Computed values

Ni2La3N6 (I4/mmm), on the lattice of La3Ni2O6 by DFT-PBEsol -> density of states within about 0.4 eV of the Fermi level 0.977 states/eV per atom
Ti3SSe3Te2 (P3m1) by rev-vdW-DF2 -> formation energy -1.06 eV/atom
ZnNbVO6 (Cm) by DFT-PBEsol -> formation energy -2.29 eV/atom
Co2NiAl5 (I4mm) by r²SCAN+rVV10 -> density of states within about 0.2 eV of the Fermi level 0.511 states/eV per atom
NiCl3 (R-3c) by HSE12 -> theoretical band gap 0.00 eV
1T-NbS2 (P-3m1) by r²SCAN+D3(BJ) -> lattice constant a 3.365 Å, lattice constant c 5.866 Å, density 4.533 g/cm³, mean distance to the nearest neighbour 2.471 Å, shortest distance from Nb to its first shell of neighbours 2.471 Å, longest distance from Nb to its first shell of neighbours 2.471 Å [measured: NbS2 (P-3m1): a = 3.42, c = 5.938 Å (film, 293 K, synchrotron powder XRD); NbS2 (rhombohedral, R3m): density 4.4 g/cm³ (298 K)]
Ti3S5Te (P31m) by rev-vdW-DF2 -> volume 20.4 Å³/atom
LaMg2Li (Fm-3m) by DFT-PBEsol -> formation energy -0.02 eV/atom
ZrTaSe2Te2 (P-3m1), at 0.5 GPa by HSE06+D3(BJ) -> theoretical band gap 0.00 eV
IrTiZr (Imma), +1% biaxial strain in the (001) plane by DFT-r2SCAN -> lattice constant a 5.433 Å, lattice constant b 5.569 Å, lattice constant c 7.024 Å, density 10.36 g/cm³, mean distance to the nearest neighbour 2.723 Å, shortest distance from Ir to its first shell of neighbours 2.620 Å
SnMgCs2Te4 (I-42m) by DFT-HSE06 -> volume 40.6 Å³/atom
AuNiBa4 (C2/m) by DFT-PBEsol -> lowest optical phonon at the zone centre (negative if imaginary) 35.12 cm⁻¹
MnS2 (R-3m), on the lattice of TiS2 by PBEsol+DMFT -> largest lasting moment of a d shell in the paramagnet 3.200 μB, largest instantaneous moment of a d shell 3.428 μB
Cu6Fe2SnS8 (P-4m2) by PET-OMat-S (machine-learned potential) (remark: not the ground state) -> volume 17.9 Å³/atom [measured: volume 18.22 Å³/atom (diffraction)]
FeV3Ti2 (R-3m) by DFT-r2SCAN -> volume 14.0 Å³/atom
MnNi2 (P-3m1) by MACE-MPA-0 (machine-learned potential) (remark: not the ground state) -> elastic constant C11 282.1 GPa, elastic constant C12 137.7 GPa, elastic constant C13 65.69 GPa, elastic constant C33 262.6 GPa, elastic constant C44 41.14 GPa